{"formula": "ordered SrAl0.25Ga0.75SiH", "sg": "#156", "xc": "DFT (PBEsol)", "remark": "doubtful: the gap is so narrow that the bands may be inverted", "CBM effective mass [mₑ]": 0.30}
{"formula": "Ga5AlN6", "sg": "#157", "case": "(10-10) face, 14.4 Å thick film", "xc": "DFT (PBE)", "CBM depth below vacuum [eV]": 3.96}
{"formula": "Ga", "sg": "Cmce", "case": "(010) surface, 3.9 Å film", "xc": "DFT (PBE)", "mean NN distance [angstrom]": 2.701, "distance between the top and bottom atomic planes of the slab [angstrom]": 1.412, "shortest interatomic distance [angstrom]": 2.701}
{"formula": "RuIrSi4", "sg": "#166", "xc": "DFT (PBE)", "atomic volume [Å³ per atom]": 15.5}
{"formula": "Cr5Te8", "sg": "P-3m1", "case": "V substituting for Cr (site 2 of 3), 20% V", "xc": "r2SCAN meta-GGA", "electronic density of states near the Fermi level (within about 0.4 eV) [states/eV per atom]": 0.307, "spin polarisation near the Fermi level [%]": 56.93, "M_tot per cell [μ_B]": 13.26, "largest on-site spin moment [μ_B]": 3.285}
{"formula": "ordered Zr0.5Ti0.5Si2", "sg": "#38", "case": "germanium replacing silicon (site 4 of 4), 1 out of 20", "xc": "MACE-MPA-0 (machine-learned potential)", "substitutional energy [eV]": 0.19}
{"formula": "molybdite (molybdic oxide)", "case": "sheet, 1-layer-thick film", "xc": "optB88-vdW", "computed lowest direct bandgap [eV]": 2.558, "experiment": "MoO3 (orthorhombic alpha-MoO3, Pnma): smallest direct gap 3.2 eV (nanostructure, diffuse reflectance spectroscopy)"}
{"formula": "ordered Sn0.25Si0.25Ge0.5", "sg": "#160", "case": "(11-20) face, H-terminated 6.2 Å slab", "xc": "DFT (PBEsol)", "slab thickness between the outermost non-H nuclei [angstrom]": 4.275, "minimum interatomic distance excluding H atoms [angstrom]": 2.389}